Crystal, Symmetry, System, Functional, Remark, Result
ScBiO4, P-1, (11-2) slab, r²SCAN+rVV10, about 1.2 eV less on a face of like energy, ionization potential (semilocal DFT) 7.79 eV; depth of the conduction band minimum below the vacuum level in semilocal DFT 6.67 eV
Al9Nb2Zr4Mg2Sc2, P-6m2, -, DFT-r2SCAN, -, rigidity modulus 80 GPa; elastic modulus 192 GPa
V7GaAg7GdF48, Cm, -, DFT-r2SCAN, the magnetic order is undecided, largest site-resolved magnetic moment 6.87 Bohr magnetons; saturation magnetisation μ_0M_s 0.09 T; ferromagnetic stabilization energy relative to the lowest competing magnetic order 0.0 meV per magnetic atom
CaY3ZnInSe8, R3m, -, r²SCAN+rVV10, -, volume 27.5 Å³/atom
Pb7La, Fm-3m, -, DFT-r2SCAN, -, net magnetization 0.00 Bohr magnetons per atom
ZrHfC2, I41/amd, -, "RPA on RPBE's orbitals, for r²SCAN's lowest face", -, surface formation energy calculated within the random-phase approximation (RPA) 2.06 J m-2
V10Si3O16, R-3m, neutral Si-site vacancy, DFT-r2SCAN, -, ΔM_tot per vacancy 0.82 Bohr magnetons
VNiCuO4, Cmcm, -, r²SCAN+rVV10, -, heat of formation -1.76 eV atom⁻¹
N2O3, P-421m, -, r²SCAN+rVV10, -, heat of formation 0.08 eV atom⁻¹
VTi2N3, C2/m, -, revTPSS, -, mass per unit volume 5.65 g/cm³; density of states at the Fermi energy 0.44 per eV per atom
CrMn3Co4S8, P-4, -, DFT-r2SCAN, -, volume 19.2 Å³/atom
In4Mg3Se9, C2, As on the Se site, "r²SCAN+rVV10, against HSE06's band edges", -, defect donor level below the conduction band edge 1.31 eV; acceptor CTL w.r.t. VBM 1.31 eV; deepest defect level measured from the nearest band edge 0.88 eV; peak position of the acceptor luminescence band 0.86 eV; classical carrier capture barrier ΔE_b 0.40 eV
Ni2Rb3Se4, C2, -, DFT-r2SCAN, -, heat of formation -0.83 eV atom⁻¹
Sn2LiRb, I41/acd, -, r²SCAN+rVV10, -, heat of formation -0.30 eV atom⁻¹
MgFe5O9, P-1, -, r²SCAN+U, -, rigidity modulus 81 GPa; elastic modulus 213 GPa
La2CuO6, P-1, (01-1) slab, r²SCAN+U+rVV10, may be polar, surface energy 0.98 J m-2
Y4Zr3Nb4C8, C2/m, -, DFT-r2SCAN, the magnetic order is undecided, largest site-resolved magnetic moment 0.11 Bohr magnetons; saturation magnetisation μ_0M_s 0.06 T; absolute DOS spin polarization at E_F 47 %
MnW5C6, P-62m, -, DFT-r2SCAN, -, heat of formation -0.04 eV atom⁻¹
AgYBr2Cl2, Cmmm, Ca on the Y site, "r²SCAN, against HSE06's band edges", -, acceptor CTL w.r.t. VBM 0.93 eV; deepest defect level measured from the nearest band edge 0.93 eV; defect PL peak position 2.19 eV; classical carrier capture barrier ΔE_b 1.89 eV
NiHgF6, R-3, -, r²SCAN+rVV10, -, rigidity modulus 16 GPa; elastic modulus 43 GPa
CaGeN2, I-42d, -, "an estimate of Ce³⁺'s light (PBEsol ΔSCF and a learned potential's force constants, scaled to measurement)", -, estimated Ce³⁺ 5d→4f emission energy 2.63 eV
RuLa3SbSiO2Br, P4/nmm, -, r²SCAN+rVV10, -, calculated band gap E_g 0.00 eV
SnGa2HgP4, I-4, -, r²SCAN+rVV10, -, net magnetization 0.00 Bohr magnetons per atom
MoW2N3, P4/mmm, -, DFT-r2SCAN, -, heat of formation -0.47 eV atom⁻¹
Sc3CO2, Fddd, -, DFT-r2SCAN, -, rigidity modulus 134 GPa; elastic modulus 322 GPa
SnCa2, P4/n, -, r²SCAN+rVV10, -, heat of formation -0.71 eV atom⁻¹
Zn2Y9Lu2SrS10, P4/nmm, -, DFT-r2SCAN, -, rigidity modulus 52 GPa; elastic modulus 130 GPa
LiCa7Te8F48, I4mm, (110) surface, DFT-r2SCAN, -, surface energy 0.20 J m-2
ZnAl, P-6m2, face: (0 0 1), "a learned potential, on slabs that it relaxed and DFT didn't", -, "Wulff-averaged surface energy from slabs optimized by a machine learning interatomic potential without DFT relaxation 0.91 J m-2; relative area of the predominant {hkl} family on the equilibrium crystal shape (ECS), from MLIP-optimized slabs without DFT reoptimization 30 %; flatness of the Wulff construction from slabs optimized with a machine-learned interatomic potential and not with DFT 1.05; equilibrium crystal shape (ECS) elongation from MLFF-relaxed slabs without DFT relaxation 1; ECS sphericity from MLFF-relaxed slabs without DFT relaxation 0.96; proportion of the equilibrium habit covered by {001} faces, based on MLP-relaxed slabs without DFT re-relaxation 17 %"
Ba2YAlO5, P21/m, -, "r²SCAN+U ΔSCF, scaled to measurement", -, predicted lowest Ce³⁺ 4f → 5d excitation energy 2.83 eV
AlGa2InAs4, I-42m, -, HSE06+D3, -, net magnetization 0.00 Bohr magnetons per atom
LaHfTaO6, P212121, -, DFT-r2SCAN, -, volume 13.4 Å³/atom